| Formula | Space group | System | Method | Remark | Result | experiment |
|---|---|---|---|---|---|---|
| Zn4Te2SSe | Amm2 | at 6 GPa | TASK | - | theoretical band gap 2.29 eV | - |
| wurtzite InN | P63mc | under biaxial strain of +1.5% in the (0001) plane, other dimensions fixed | GFN1-xTB (tight binding) | - | energy relative to the unstrained cell 4.135 meV/atom; mean in-plane stress, positive in tension 2.469 GPa | - |
| h-BN | - | -0.75% (0001) biaxial strain | non-SCC DFTB+LJ (tight binding) | doubtful | hole mass (harmonic mean over directions) 0.922 m_e | - |
| InAlO3 | R32 | -1.2% (10-10) biaxial strain | MACE-MPA-0+D3(BJ) (machine-learned potential) | - | volume 10.5 Å³/atom | - |
| YScAlN3 | P3m1 | +1.5% (0001) biaxial strain | DFT (PBE) | - | volume 11.8 Å³/atom | - |
| Ba2LaTaS6 | Fm-3m | at a pressure of 4 GPa | PBE0@PBE | - | theoretical band gap 2.16 eV | - |
| K3Ni2O4 | Cmcm | - | PBE+U | - | magnetic moment 0.00 μB/atom | - |
| Mn3Co6Ga2Si | I4/mmm | +1% (001) biaxial strain | DFT (PBEsol) | - | volume 11.1 Å³/atom | - |
| zinc-blende AlAs | F-43m | - | GFN1-xTB (tight binding) | without LO-TO splitting | highest zone-center phonon 338 cm-1 | highest zone-centre phonon 363 cm⁻¹ (zinc blende, Raman) |
| Ba2SrCaTi4O12 | I4/mmm | -1% (110) biaxial strain | rigid-ion Morse (force field) | - | energy relative to the unstrained cell 1.816 meV/atom; mean in-plane stress, positive in tension -2.390 GPa | - |
| SrMnPbBi | I4/mmm | - | DFT (PBEsol) | not the ground state | density of states within about 0.2 eV of the Fermi level 0.894 states/eV per atom; spin polarisation near the Fermi level -22.01 %; largest spin moment on one atom 3.680 μB | - |
| ordered PbS0.5Se0.5 | R-3m | at a pressure of 0.5 GPa | hybrid DFT (HSE06) | - | theoretical band gap 0.69 eV | PbS0.5Se0.5 (alloy, Fm-3m) at ambient pressure: band gap 0.33 eV (300 K) |
| Ta | Im-3m | - | DFT (PBEsol) | - | volume 17.7 Å³/atom | volume 18.06 Å³/atom (diffraction) |
| NbN | Fm-3m | - | DFT (PBE) | doubtful: it includes the strain energy of another functional's geometry | formation energy -0.99 eV/atom | NbN (phase not stated): formation enthalpy -237.7 kJ/mol, or -1.232 eV/atom (298 K) |
| VCr3N4 | Pmmm | - | PBE+rVV10L | not the ground state; doubtful | density of states within about 0.2 eV of the Fermi level 0.688 states/eV per atom; spin polarisation near the Fermi level 27.90 %; largest spin moment on one atom 2.582 μB | - |
| Y2SiO5 | Cmcm | - | DFT (PBE) | - | formation energy -3.09 eV/atom | Y2SiO5 (C2/c): formation enthalpy -2868 kJ/mol, or -3.716 eV/atom (high-temperature drop solution calorimetry) |
| GeY2Sb2Te7 | P3m1 | +3% (0001) biaxial strain | GLLB-SC | - | theoretical band gap 0.73 eV | - |
| Sn2HfRuO6 | C2/m | - | DFT (PBE) | - | mean distance from the Sn site to its 12 nearest neighbours 2.871 Å | - |
| InF3 | Pm-3m | -1.2% biaxial strain in the (001) plane | MACE-MPA-0 (machine-learned potential) | - | energy relative to the unstrained cell 3.630 meV/atom; mean in-plane stress, positive in tension -2.677 GPa | - |
| ZrCl | P63mc | - | PBE+D3(BJ) | - | volume 20.1 Å³/atom | ZrCl (R-3m): volume 22.37 Å³/atom (diffraction) |
| Ga3TeSe2 | Cm | - | PBE+D3(BJ) | - | shortest distance from Ga to its first shell of neighbours 2.438 Å; longest distance from Ga to its first shell of neighbours 2.672 Å | - |
| PbAs2S2Te2 | R-3m | - | DFT (LDA) | - | formation energy -0.25 eV/atom | - |
| NiTi2S2Se2 | C2/m | - | DFT (PBEsol) | - | formation energy -1.14 eV/atom | - |
| ordered Ta0.5Nb0.5N | P-6m2 | under biaxial strain of +3% in the (0001) plane, other dimensions fixed | DFT (r2SCAN) | - | density of states within about 0.2 eV of the Fermi level 0.191 states/eV per atom; mean Fermi velocity 4.672 10⁵ m/s | - |
| AuCNS | P63mc | - | DFT (PBEsol) | - | lowest optical phonon at the zone centre (negative if imaginary) -66.22 cm⁻¹ | - |
| K2YCuI6 | Fm-3m | - | PET-OMat-S (machine-learned potential) | - | volume 41.0 Å³/atom | - |
| NiBr2 | P-3m1 | - | rev-vdW-DF2 | - | lowest optical phonon at the zone centre (negative if imaginary) 104.5 cm⁻¹ | - |
| SiSn | Cm | +1% biaxial strain in the (001) plane | GFN1-xTB (tight binding) | - | volume 27.2 Å³/atom | - |
| SnPbGe2 | Pmm2 | +1.5% [010]/[100] shear strain | DFT (r2SCAN) | - | density of states within about 0.2 eV of the Fermi level 0.146 states/eV per atom; energy relative to the unstrained cell 0.381 meV/atom; shear stress 0.268 GPa | - |
| MnPtGa | P63/mmc | uniaxially strained by +1% along [1-100], zero transverse strain | DFT (PBEsol) | - | mean distance to the nearest neighbour 2.549 Å; shortest distance from Mn to its first shell of neighbours 2.667 Å; longest distance from Mn to its first shell of neighbours 2.847 Å | - |
| W2IrNi | Pmmm | - | DFT (PBE) | - | density 17.85 g/cm³; mean distance to the nearest neighbour 2.669 Å; lattice constant a 2.736 Å; lattice constant b 3.904 Å; lattice constant c 5.387 Å; mean distance from the Ir site to its 12 nearest neighbours 2.738 Å | - |
| Ta2O5 | Cmmm | under biaxial strain of +4.5% in the (001) plane, other dimensions fixed | RPBE | doubtful | electron effective mass 0.43 m_e | - |